Q: What does PET-OMAD-S (machine-learned potential) give for cubic intermetallic TiIrBi (space group F-43m, no. 216) (remark: without LO-TO splitting)?
A: The top optical phonon is 195 cm⁻¹.

Task: estimate the r²SCAN result for tetragonal intermetallic Mn2Fe2Ni (space group I4mm, no. 107) (+0.5% uniaxial strain along [001]) (remark: without LO-TO splitting).
Answer: top optical phonon 299 cm⁻¹

Q: What does r²SCAN give for monoclinic scandium indium gallium nitride (Sc2InGaN4) (space group Pm, no. 6) (on the lattice of Sc2InAlN4) (remark: without LO-TO splitting)?
A: The top optical phonon is 671 cm⁻¹.

Task: estimate the MACE-MPA-0 (machine-learned potential) result for rhombohedral In3AlPAs3 (space group R3m, no. 160) (+3% uniaxial strain along [1-100], other dimensions held) (remark: without LO-TO splitting).
Answer: top optical phonon 320 cm⁻¹

Q: What does r²SCAN give for Cd4MgSTe4 (space group R3m) (remark: without LO-TO splitting)?
A: The top optical phonon is 279 cm⁻¹.

Q: What does r²SCAN give for orthorhombic LaAuOS (space group Cmme, no. 67) (remark: without LO-TO splitting)?
A: The top optical phonon is 448 cm⁻¹.

Task: estimate the r²SCAN result for tetragonal intermetallic Ta4Nb3 (space group I4/mmm, no. 139) (remark: without LO-TO splitting).
Answer: top optical phonon 197 cm⁻¹

Q: What does PET-OMAD-S (machine-learned potential) give for trigonal Al6NP4As (space group P3m1, no. 156) (remark: without LO-TO splitting)?
A: The top optical phonon is 683 cm⁻¹.

Task: estimate the PET-OMat-S (machine-learned potential) result for ZrTiNSe (space group R3m) (remark: without LO-TO splitting).
Answer: top optical phonon 468 cm⁻¹

Task: estimate the r²SCAN result for trigonal magnesium cadmium zinc telluride (Mg2CdZn3Te6) (space group P3m1, no. 156) (+0.8% biaxial strain in the (0001) plane) (remark: without LO-TO splitting).
Answer: top optical phonon 285 cm⁻¹

Task: estimate the HSE06 result for hcp cadmium (-2.25% uniaxial strain along [11-20]) (remark: without LO-TO splitting).
Answer: top optical phonon 95 cm⁻¹

Q: What does GGA-PBEsol give for monoclinic SrGeSb2O8 (space group C2/m, no. 12) (remark: without LO-TO splitting)?
A: The top optical phonon is 793 cm⁻¹.

Task: estimate the HSE06 result for Ti2Ni (space group I4/mcm) (remark: without LO-TO splitting).
Answer: top optical phonon 282 cm⁻¹

Q: What does GGA-PBEsol give for NaAg2InCl6 (space group R3) (-4.5% biaxial strain in the (0001) plane, other dimensions held) (remark: without LO-TO splitting)?
A: The top optical phonon is 293 cm⁻¹.

Task: estimate the PET-OMat-S (machine-learned potential) result for GaAs (space group P42/mnm) (+1.2% biaxial strain in the (001) plane) (remark: without LO-TO splitting).
Answer: top optical phonon 258 cm⁻¹
In experiments on unstrained GaAs (F-43m), the highest zone-centre phonon is 269.1 cm⁻¹ (polycrystal, 295 K, micro-Raman).

Q: What does r²SCAN give for monoclinic La4Se3SCl4 (space group Pm, no. 6) (+2.4% biaxial strain in the (001) plane) (remark: without LO-TO splitting)?
A: The top optical phonon is 240 cm⁻¹.